| formula | symmetry | system | functional | remark | result | expt. |
|---|---|---|---|---|---|---|
| Al2CaS4 | No. 97 | - | DFT (PBEsol) | without LO-TO splitting | highest Γ-point phonon frequency 508 cm^-1 | - |
| Au2CdGeSe3Te | No. 8 | - | PET-MAD-S 1.6 (machine-learned potential) | - | incompressibility 32 GPa | - |
| Ba2CuP2 | No. 36 | - | PET-MAD-S 1.6 (machine-learned potential) | - | cell volume per atom 29 Å³ per atom | - |
| RuV | No. 74 | - | r2SCAN meta-GGA | - | formation enthalpy -0.3 eV atom⁻¹ | - |
| IrRu4Ag3 | P3m1 | - | r2SCAN meta-GGA | - | near-Fermi-level density of states (DOS, window half-width ≈ 0.2 eV) 0.691 states/eV per atom | - |
| CaLa2O6Rh | No. 148 | -1.5% biaxial strain in the (0001) plane | DFT (PBEsol) | - | magnetic moment 0.1 μ_B/atom | - |
| As6Ga7Sb | No. 160 | +2% biaxial strain in the (0001) plane | BEEF-vdW | - | cell volume per atom 26 Å³ per atom | - |
| hexagonal-diamond Ge | No. 194 | +3% biaxial strain in the (11-20) plane | PET-OMAD-S (machine-learned potential) | - | cell volume per atom 24 Å³ per atom | unstrained Ge (Fd-3m): volume = 22.63 Å³/atom (298 K, diffraction) |
| Ba2Ca2LiZn | No. 38 | - | PET-OMat-S (machine-learned potential) | - | cell volume per atom 41 Å³ per atom | - |
| BaF6Rh | No. 166 | - | AM05 | - | near-Fermi-level density of states (DOS, window half-width ≈ 0.2 eV) 0.885 states/eV per atom | - |
| SiV5 | No. 65 | +1% biaxial strain in the (001) plane | r2SCAN meta-GGA | - | cell volume per atom 13 Å³ per atom | - |
| O8Pb3Sb2 | No. 12 | - | rev-vdW-DF2 | - | cell volume per atom 16 Å³ per atom | - |